First-principles data

CsHoS2 in P63/mmc; hybrid DFT (HSE06) (remark: 4f levels left out); calculated band gap: 2.99 eV
KMg4BiAs2 in R-3m; hybrid DFT (HSE06); calculated band gap: 1.52 eV
IrTeCl in R3m; r²SCAN+D4; calculated band gap: 1.63 eV
HfCuGa in P-6m2; DFT (PBE); calculated band gap: 0.00 eV
CaNpO4 in R-3m; DFT (PBE); calculated band gap: 0.00 eV
chalcopyrite AgInTe2; DFT (r2SCAN); calculated band gap: 0.54 eV [measured: band gap = 0.95 eV (300 K, thermal gap)]
Os2Si3C in I-4m2; DFT (r2SCAN); calculated band gap: 0.00 eV
BaS2 in C2/c; hybrid DFT (HSE06); calculated band gap: 2.72 eV [measured: BaS2 (C2/c): band gap = 2.7 eV (film, 295 K, optical transmission)]
IrTe2Cl in P21/m; hybrid DFT (HSE06); calculated band gap: 0.94 eV
CrNbO4 in Imma; hybrid DFT (HSE06); calculated band gap: 2.83 eV [measured: CrNbO4 (alloy, P42/mnm): band gap = 2.39 eV (UV-vis diffuse reflectance)]
CsRbSr2F6 in Fm-3m; hybrid DFT (HSE06); calculated band gap: 8.06 eV
BaLaAlTiO6 in F-43m; hybrid DFT (HSE06); calculated band gap: 4.43 eV
Li3FeP2 in Pn-3m; DFT (r2SCAN); calculated band gap: 0.70 eV
Ba3VO3(BO3) in P21; r²SCAN+U; calculated band gap: 1.07 eV
Rb3VO(CO3)(O2)2 in Cm; hybrid DFT (HSE06); calculated band gap: 4.13 eV
KI7O18 in P3; hybrid DFT (HSE06); calculated band gap: 4.06 eV